| crystal | symmetry | case | functional | remark | calculated E_gap [eV] | lab value |
|---|---|---|---|---|---|---|
| zinc-blende BP | F-43m | -1% uniaxial strain along [111] | GW (G0W0 from PBE) | - | 1.83 | unstrained BP (F-43m): band gap = 2.0 eV (298 K) |
| AlBAs2 | R3m | -2.25% biaxial strain in the (0001) plane, other dimensions held | r2SCAN meta-GGA | - | 0.39 | - |
| InAl2N3 | P3m1 | +3% isotropic strain within the (0001) plane | HSE06 hybrid DFT | - | 2.36 | - |
| cubic boron arsenide | F-43m | -1.2% isotropic strain within the (110) plane | PBE0@PBE | - | 2.28 | unstrained BAs (cubic, F-43m): band gap = 1.81 eV |
| rock-salt sodium bromide | - | +2% axial strain along [001] at fixed cross-section | HSE06@PBE | - | 5.23 | unstrained NaBr (Fm-3m): band gap = 7.1 eV |
| ordered In0.25Ga0.75Sb | P-43m | - | r2SCAN meta-GGA | doubtful: so small a gap may close between the k-points | 0.09 | In0.25Ga0.75Sb (alloy, F-43m): band gap = 0.5 eV (polycrystal, 300 K, electrical and optical) |
| ScYGaN3 | P3m1 | at the lattice parameters of ScInGaN3 | SCAN | - | 1.11 | - |
| ZnSe (zinc selenide) | Fm-3m | - | r2SCAN+D3(BJ) | - | 0.00 | ZnSe (cubic, F-43m): band gap = 2.8 eV |
| LaAuGe | P63mc | +1.6% uniaxial strain parallel to [0001] | r2SCAN+SOC | - | 0.00 | - |
| CdCO3 | R-3c | on the lattice of ZnCO3 | GLLB-SC | - | 6.31 | - |
| GaAl2PSb2 | Cm | - | r2SCAN meta-GGA | - | 1.03 | - |
| wurtzite AlN | P63mc | -0.5% biaxial strain in the (0001) plane | HSE06@PBE | - | 5.64 | unstrained AlN (2H, P63mc): band gap = 6.2 eV (300 K) |
| AlWCO | P3m1 | on the lattice of AlWCN | r2SCAN meta-GGA | - | 0.00 | - |
| CsCl-type rhodium aluminide | - | pressure: 6 GPa | AM05 | - | 0.00 | - |
| NaMgAs | P4/nmm | - | DFT-LDA | - | 1.06 | - |
| RbLaS2 | R-3m | at the lattice parameters of KLaS2 | DFT-LDA | - | 2.37 | RbLaS2 (R-3m): band gap = 3.84 eV (doped, band edge in photoluminescence excitation) |
| 2H-tin disulfide | - | -0.75% uniaxial strain parallel to [1-100] | GW (G0W0 from PBE) | doubtful: the step to a band edge, which was taken from another method's bands, may not hold here | 1.93 | SnS2 (P-3m1): band gap = 2.1 eV (n-type) |
| rutile ruthenium dioxide | - | -3% isotropic strain within the (001) plane | DFT (PBEsol) | - | 0.00 | unstrained RuO2 (P42/mnm): band gap = 0 eV (a metal, no gap) |
| B1 calcium selenide | - | -1% isotropic strain within the (001) plane | PBE0 | - | 3.58 | unstrained CaSe (NaCl structure, Fm-3m): band gap = 3.85 eV (2 K, indirect, X-Gamma) |
| macedonite (lead titanate) | - | - | r2SCAN meta-GGA | - | 2.04 | - |
| 9R lithium | - | sheared by +2.25% between the [11-20] and [0001] axes | revPBE | - | 0.00 | unstrained Li (R-3m): band gap = 0 eV (a metal, no gap) |
| AlBP2 | P3m1 | -1% biaxial strain in the (11-20) plane | HSE06@PBE | - | 0.97 | - |
| Li8Se3O | Pm-3m | - | HSE06@PBE | - | 3.34 | - |
| KNa2CuO2 | I4mm | - | HSE06 hybrid DFT | - | 3.14 | - |
| KLiTe | P4/nmm | +1% uniaxial strain parallel to [001] | HSE06 hybrid DFT | - | 3.22 | - |
| CaZn2As2 | P-3m1 | on the lattice of CaZn2P2 | revPBE | - | 0.65 | - |
| K3AuO (potassium auride oxide) | Pm-3m | - | GLLB-SC | - | 2.99 | - |
| stishovite (silica) | - | -3.6% axial strain along [110] at fixed cross-section | HSE06@PBE | - | 7.97 | unstrained SiO2 (P42/mnm): optical gap = 8.75 eV (single crystal, 290 K, optical absorption threshold) |
| GaAl2As3 | I-4m2 | - | GW (G0W0 from PBEsol) | - | 1.89 | - |
| rock-salt magnesium oxide | - | - | PBE+D3 | - | 4.68 | band gap = 7.8 eV (rock-salt, approximate) |
| cubic barium fluoride | Fm-3m | - | HSE06@PBE | - | 8.95 | band gap = 10.5 eV |
| AlB2-type titanium diboride | P6/mmm | pressure: 2.5 GPa | DFT-LDA | - | 0.00 | TiB2 (P6/mmm) at ambient pressure: band gap = 0 eV (a metal, no gap) |